Calculated properties

Calculations on intermetallic MgTiRhGa (F-43m) with PBEsol (remark: without LO-TO splitting) yield a highest zone-center phonon of 342 cm⁻¹.

Calculations on Sr4Sb2O (I4mm) (+1% uniaxial strain along [001]) with PBEsol (remark: without LO-TO splitting) yield a highest zone-center phonon of 293 cm⁻¹.

With PET-OMAD-S (machine-learned potential), we obtain for ordered CdS0.75Te0.25 (Cm) (-1% [100] uniaxial strain) (remark: without LO-TO splitting) a highest zone-center phonon of 279 cm⁻¹.

With PET-OMAD-S+D3(BJ) (machine-learned potential), we obtain for Al2SSe2 (I4_1md) (remark: without LO-TO splitting) a highest zone-center phonon of 499 cm⁻¹.

With r2SCAN, we obtain for Sr2AgCd (Amm2) (remark: without LO-TO splitting) a highest zone-center phonon of 120 cm⁻¹.

With PET-MAD-S 1.6 (machine-learned potential), we obtain for Nb2InB2 (Cmmm) (remark: without LO-TO splitting) a highest zone-center phonon of 911 cm⁻¹.

With HSE06, we obtain for MgCd2AsClI2 (Pm) (remark: without LO-TO splitting) a highest zone-center phonon of 301 cm⁻¹.

With PET-OMAD-S (machine-learned potential), we obtain for platinum germanide (PtGe2) (Pnnm) (+2% (001) biaxial strain) (remark: without LO-TO splitting) a highest zone-center phonon of 232 cm⁻¹.

With PBEsol, we obtain for zinc lanthanum nitride (ZnLa2N2) (I4/mmm) (remark: without LO-TO splitting) a highest zone-center phonon of 517 cm⁻¹.

Calculations on Au2CdPbS2Se2 (Fmm2) with PET-OMAD-S (machine-learned potential) (remark: without LO-TO splitting) yield a highest zone-center phonon of 293 cm⁻¹.

With r²SCAN+D4, we obtain for wurtzite ZnSe (remark: without LO-TO splitting) a highest zone-center phonon of 218 cm⁻¹. When ZnSe (zinc blende, F-43m) is measured, the highest zone-centre phonon is 205 cm⁻¹ (powder, 300 K, Raman scattering).

Calculations on Au5Cu (P4/mmm) with EAM (force field) (remark: without LO-TO splitting) yield a highest zone-center phonon of 178 cm⁻¹.

Calculations on SbBPAs (Pmm2) with PET-OMat-S (machine-learned potential) (remark: without LO-TO splitting) yield a highest zone-center phonon of 789 cm⁻¹.

Calculations on intermetallic Y3Rh2Ag (P4/mmm) (-0.75% (001) biaxial strain) with HSE06 (remark: without LO-TO splitting) yield a highest zone-center phonon of 203 cm⁻¹.

Calculations on rock-salt SrO (Fm-3m) with PET-OMAD-S (machine-learned potential) (remark: without LO-TO splitting) yield a highest zone-center phonon of 196 cm⁻¹. As measured, it has a highest zone-centre phonon of 227 cm⁻¹ (infrared dielectric response).

Calculations on intermetallic WRu2Zn (Fm-3m) (pressurized to 7.5 GPa) with r2SCAN (remark: without LO-TO splitting) yield a highest zone-center phonon of 261 cm⁻¹.

With r2SCAN, we obtain for palladium platinum antimonide (PdPt2Sb2) (R-3m) (remark: without LO-TO splitting) a highest zone-center phonon of 179 cm⁻¹.

With SG4, we obtain for Bi2Se2Te (I4/mmm) (remark: without LO-TO splitting) a highest zone-center phonon of 181 cm⁻¹. As measured, Bi2Se2Te (alloy, rhombohedral tetradymite, mixed Se/Te outer layers, R-3m) has a highest zone-centre phonon of 165 cm⁻¹ (Raman spectroscopy).

With GFN1-xTB (tight binding), we obtain for beryllium copper bromide (BeCu2Br4) (I-42m) (remark: without LO-TO splitting) a highest zone-center phonon of 520 cm⁻¹.

With SevenNet-l3i5 (machine-learned potential), we obtain for intermetallic NbRh (P4/mmm) (+0.8% (100) biaxial strain) (remark: without LO-TO splitting) a highest zone-center phonon of 158 cm⁻¹.

With PBEsol, we obtain for HgAlSBr (Cm) (remark: without LO-TO splitting) a highest zone-center phonon of 512 cm⁻¹.

With rVV10, we obtain for O1-NiO2 (P-3m1) (+1.6% [1-100] uniaxial strain) (remark: doubtful: it relaxed to a cell whose proportions differ from the given one's by over 8%; without LO-TO splitting) a highest zone-center phonon of 607 cm⁻¹.

With rVV10, we obtain for rhodium bromide (RhBr3) (C2/m) (remark: without LO-TO splitting) a highest zone-center phonon of 238 cm⁻¹.

With r2SCAN, we obtain for CdMg4S4Se (I-4m2) (-1.5% (110) biaxial strain) (remark: without LO-TO splitting) a highest zone-center phonon of 401 cm⁻¹.